DFT results

- 3R-MoSSe (space group R3m): PET-OMAD-S+D3(BJ) (machine-learned potential) mean atomic volume 17.3 Å3/atom
- CoNi3Sn2V2 (space group Pn-3m): PBE mean atomic volume 13.8 Å3/atom
- ordered NiGe0.5Si0.5 (space group P2_1/m): PET-OMat-S (machine-learned potential) mean atomic volume 12.9 Å3/atom
- Al2Ga4P3Sb3 (space group Cm): PBE mean atomic volume 25.1 Å3/atom
- CdO6Sr5 (space group Pmmm): SevenNet-l3i5 (machine-learned potential) mean atomic volume 16.9 Å3/atom
- Ge5SiTa3 (space group C2): PET-OMat-S (machine-learned potential) mean atomic volume 16.2 Å3/atom
- moncheite (platinum ditelluride): PBEsol mean atomic volume 24.1 Å3/atom; vs experiment: volume 24.43 Å³/atom (diffraction)
- Co3PtSi4 (space group R3): PBE mean atomic volume 11.8 Å3/atom
- BaSr3Sn4O12 (space group Im-3m): PBE mean atomic volume 14.4 Å3/atom
- Fe2P-type GePt2: PBE mean atomic volume 15.8 Å3/atom
- VFe (space group Pm-3m): MACE-MPA-0 (machine-learned potential) mean atomic volume 11.9 Å3/atom; vs experiment: volume 12.32 Å³/atom (diffraction)
- WMoSe4 (space group C2/m): LDA mean atomic volume 19.8 Å3/atom
- zincblende aluminum arsenide: PBE mean atomic volume 23.5 Å3/atom; vs experiment: volume 22.67 Å³/atom (diffraction)
- HfZr2In3C6 (space group Pm): PBEsol mean atomic volume 13.1 Å3/atom
- Cd5HgS3Se2Te (space group Pm): Stillinger-Weber (force field) mean atomic volume 27.2 Å3/atom
- zincblende indium phosphide: SevenNet-l3i5 (machine-learned potential) mean atomic volume 26.4 Å3/atom; vs experiment: volume 25.27 Å³/atom (diffraction)